Simulation summary

GeSi₂N₄ (#6) / DFT-PBEsol / volume: 11 Å³ per atom
Ti3NiPd2Ge3 (Amm2) / MACE-MPA-0 (machine-learned potential) / shear modulus (Hill average): 65.25 GPa / Young's modulus (Hill average): 170.4 GPa
3R graphite (carbon) / rev-vdW-DF2 / lowest optical phonon at the zone centre (negative if imaginary): 852.6 cm⁻¹
cubic Rb₃Bi, ε_[111] = +1.5%, uniaxial / DFT-PBE / calculated band gap: 0.0 eV
KThCuS₃ (#63) / SevenNet-0 (machine-learned potential) / lowest optical phonon at the zone centre (negative if imaginary): 37.09 cm⁻¹
InF3 (Pm-3m), -1.2% biaxial strain in the (001) plane / DFT (LDA) / electron effective mass: 0.40 electron masses
BaPb₂Sn₃O₉ (#123), ε_[110] = +4.5%, uniaxial / DFT-PBEsol / lattice constant a: 4.161 Å / lattice constant c: 12.15 Å / density: 8.312 g/cm³ / mean distance to the nearest neighbour: 2.212 Å / shortest distance from O to its first shell of neighbours: 2.013 Å / longest distance from O to its first shell of neighbours: 2.081 Å
1T-hafnium disulfide, -2% biaxial strain parallel to (0001) / GW (G0W0 from PBE) / calculated band gap: 1.6 eV; vs observed: unstrained HfS2 (P-3m1): band gap = 1.96 eV (indirect)
Li₂NbOsO₆ (#148) / DFT-PBE / density of states within about 0.2 eV of the Fermi level: 0.428 states/eV per atom / spin polarisation near the Fermi level: 46.46 % / largest spin moment on one atom: 1.272 μB
InAl₂NAs₂ (#119) / DFT-PBE / volume: 20 Å³ per atom
Li4TeSeO8 (Amm2), +3% biaxial strain in the (001) plane, other dimensions held / SCAN / hole mass (harmonic mean over directions): 3.000 m_e
EuGe2-type calcium disilicide / DFT (LDA) / density of states within about 0.2 eV of the Fermi level: 0.200 states/eV per atom / mean Fermi velocity: 6.440 10⁵ m/s
RhPt₂Pd₂Au₃ (#10), -2% biaxial strain parallel to (001) / DFT (LDA) / density of states within about 0.2 eV of the Fermi level: 1.277 states/eV per atom
CuCo₂Te₄ (#227) / MACE-MPA-0 (machine-learned potential) / shear modulus (Hill average): 30.41 GPa / Young's modulus (Hill average): 79.86 GPa / elastic constant C11: 111.8 GPa / elastic constant C12: 51.00 GPa / elastic constant C44: 30.40 GPa / Poisson's ratio (Hill average): 0.313
In₃Ga₂As₂Sb₃ (#160) / PET-OMAD-S (machine-learned potential) / formation energy: -0.1 eV per atom
VBiAl₂O₆ (#146), same cell size and shape as ScBiAl₂O₆ / DFT-PBEsol / density of states within about 0.2 eV of the Fermi level: 0.547 states/eV per atom / spin polarisation near the Fermi level: 100 % / largest spin moment on one atom: 1.862 μB
TiSnS₃Se (#156) / rev-vdW-DF2 / density of states within about 0.4 eV of the Fermi level: 0.470 states/eV per atom
BaLa2HfO6 (R32), at 6 GPa / MACE-MPA-0 (machine-learned potential) / volume: 17 Å³ per atom
Cd3MgS3Se (P3m1) / DFT-PBEsol / density: 4.468 g/cm³ / mean distance to the nearest neighbour: 2.519 Å / lattice constant a: 4.138 Å / lattice constant c: 13.45 Å / mean distance from the Mg site to its 4 nearest neighbours: 2.506 Å
Cs2AuSbCl6 (P4/mmm) / r2SCAN+SOC (remark: doubtful: the k-mesh, or the interpolation on it, may be too coarse) / density of states at the Fermi level: 0.114 states/eV per atom
Ag₂TaNbO₆ (#146) / DFT-PBEsol / volume: 12 Å³ per atom
TiMnGa₂ (#65), (001) in-plane biaxial strain of +2.25%, no out-of-plane cell relaxation / DFT-PBEsol / magnetic moment: 0.6 μB per atom
MnFeNi₂P₂ (#31), +2% biaxial strain parallel to (001) / DFT-PBEsol / lattice constant a: 3.537 Å / lattice constant b: 5.647 Å / lattice constant c: 6.549 Å / density: 7.365 g/cm³ / mean distance to the nearest neighbour: 2.176 Å / shortest distance from Mn to its first shell of neighbours: 2.236 Å
Zn3SSe2 (Imm2) / PET-MAD-S 1.6 (machine-learned potential) / volume: 22 Å³ per atom
TiAl₂ (#63) / EAM (force field) (remark: doubtful: it relaxed to a cell whose proportions differ from the given one's by over 8%) / volume: 17 Å³ per atom; vs observed: TiAl2 (Cmmm): volume = 16.09 Å³/atom (diffraction)
ordered Mg₀.₂Zn₀.₈O (#8), -2% biaxial strain parallel to (100) / AM05 / calculated smallest direct gap: 1.201 eV; vs observed: Mg0.2Zn0.8O (alloy, Fm-3m): smallest direct gap = 4.73 eV (film, abstract says band gap)
ordered CdS₀.₅Se₀.₅ (#115) / PET-MAD-S 1.6 (machine-learned potential) / lowest optical phonon at the zone centre (negative if imaginary): 48.06 cm⁻¹
Ni (Fm-3m), +2.4% biaxial strain in the (111) plane, other dimensions held / DFT-PBEsol / magnetic moment: 0.6 μB per atom; vs observed: unstrained Ni (Fm-3m): saturation moment per atom = 0.6 μB (bulk)
InBN₂ (#146) / PBE+D3(BJ) (remark: doubtful) / density of states within about 0.4 eV of the Fermi level: 0.070 states/eV per atom
YGa2 (P6/mmm) / DFT-PBEsol / formation energy: -0.7 eV per atom; vs observed: formation enthalpy = -204 kJ/mol, or -0.706 eV per atom (give or take 0.024, by direct synthesis calorimetry)
Zn₂Cd₂HgSe₅ (#156) / DFT-HSE06 / calculated band gap: 0.9 eV
lanthanum arsenate (#141) / DFT (LDA) (remark: without LO-TO splitting) / highest zone-center phonon: 848 cm⁻¹